* Sn2Ge2Te7Se (P1): PET-MAD-S 1.6 (machine-learned potential) mean atomic volume 35.7 A^3/atom
* SrPb2S3 (P-3m1, no. 164): DD-RSH-CAM computed energy band gap 1.78 eV
* PtPdIr8 (P4/m, no. 83): MS-PBEl computed energy band gap 0.00 eV
* Al3In2PAs4 (I-4m2, no. 119): DFT-r2SCAN total (electronic + ionic) dielectric constant 11.7
* ZnPb4S2Te3 (R3m, no. 160): DFT-PBEsol mean atomic volume 36.1 A^3/atom
* Ge2Si3 (Cm, no. 8): PET-OMat-S (machine-learned potential) mean atomic volume 21.6 A^3/atom
* PrTeF (P4/nmm, no. 129): SevenNet-l3i5 (machine-learned potential) bulk elastic modulus 74 GPa
* tetragonal YOF (P4/nmm, no. 129): DFT-r2SCAN (remark: without LO-TO splitting) highest phonon wavenumber at q = 0 (without LO–TO splitting) 548 cm-1
* A15 AlV3: DFT-PBEsol mean atomic volume 13.4 A^3/atom
* Mg2Cd3Se5 (R3m, no. 160): DFT (LDA) computed minimum vertical band gap 0.786 eV
* BiAu3Se4 (I-42m, no. 121): r2SCAN+rVV10 N(E) within ~0.4 eV of EF 0.552 states/eV per atom
* Y6SbAs3Se2 (C2, no. 5): HSE12s computed energy band gap 0.00 eV
* K3RbN4F2 (Cm, no. 8), pressure: 10 GPa: DFT-PBEsol N(E) within ~0.2 eV of EF 0.350 states/eV per atom
* Al2Ga4Sb3As3 (P-4m2, no. 115): WC (remark: doubtful: the gap is so narrow that the bands may be crossed or inverted) computed energy band gap 0.14 eV
* ZnRhZr2 (Fm-3m, no. 225): DFT-HSE06 (remark: without LO-TO splitting) highest phonon wavenumber at q = 0 (without LO–TO splitting) 185 cm-1
* ZnHgCd2Te4 (Amm2, no. 38): DFT-r2SCAN frequency of the lowest Γ-point optical mode (negative values denote imaginary frequencies) 19.27 cm-1, average lattice thermal conductivity at 300 K 1.732 W/(m·K), mean κ_lat of the monoisotopic crystal at T = 300 K 1.745 W/(m·K)
* GaGe2P (I-42d): DFT-PBEsol isotropic aggregate VS 3.128 km/s, Debye characteristic temperature from elastic data 370.3 K
* Nb2AsP (Pc): PET-OMat-S+D3(BJ) (machine-learned potential) frequency of the lowest Γ-point optical mode (negative values denote imaginary frequencies) 139.5 cm-1
* PbHfSr4O8 (P2/m, no. 10): DFT-HSE06 average bond length from Hf to its 6 closest atoms 2.140 angstrom, average bond length from Pb to its 6 closest atoms 2.204 angstrom
* beta-Ge3N4 (P63/m), +3.6% shear strain between [1-100] and [11-20]: CAM-B3LYP computed energy band gap 6.94 eV
* wurtzite GaP, (11-20) in-plane biaxial strain of +1.5%: PET-MAD-S 1.6 (machine-learned potential) mean atomic volume 20.7 A^3/atom [experiment: unstrained GaP (F-43m): volume 20.24 Å³/atom (diffraction)]
* NiRu3 (Pmm2, no. 25): DFT-PBEsol frequency of the lowest Γ-point optical mode (negative values denote imaginary frequencies) 140.2 cm-1, λ 0.432, electronic mean free path at T = 300 K 5.064 nm
* NiZr2Si2 (Immm, no. 71): PBEsol+DMFT largest long-lived d-shell local moment in the paramagnetic state 0.072 μB, maximum equal-time d-shell moment 1.014 μB, m*/m_band 1.083
* Cu2PtNiSr4P4 (Imm2, no. 44): r2SCAN+SOC (remark: doubtful) N(E) within ~0.4 eV of EF 0.308 states/eV per atom
* MgCd2Sb2 (P-3m1): DFT-PBEsol computed energy band gap 0.00 eV
* NiAgIn4 (P4/mmm): AM05 formation energy per atom -0.08 eV/atom
* Sc3MgC (Pm-3m, no. 221): DFT-PBEsol bulk elastic modulus 89 GPa
* GaN (R3m, no. 160), (0001) in-plane biaxial strain of -0.8%: DFT-r2SCAN (remark: without LO-TO splitting) highest phonon wavenumber at q = 0 (without LO–TO splitting) 731 cm-1 [experiment: unstrained GaN (F-43m): highest zone-centre phonon 552 cm⁻¹]
* Zn3Cd3SeOTe4 (Cm, no. 8): r2SCAN+D3(BJ) (remark: doubtful: it includes the strain energy of another functional's geometry) formation energy per atom -0.53 eV/atom
* Mo2Pd5Ir (Amm2), +2.25% shear strain between [100] and [001]: LDA (VWN) N(E) within ~0.2 eV of EF 0.800 states/eV per atom
* Pt3Se4Te2 (P3m1): rVV10 bulk elastic modulus 57 GPa
* NiPdO2 (R-3m, no. 166), (0001) in-plane biaxial strain of +1%: MACE-MPA-0 (machine-learned potential) frequency of the lowest Γ-point optical mode (negative values denote imaginary frequencies) 111.4 cm-1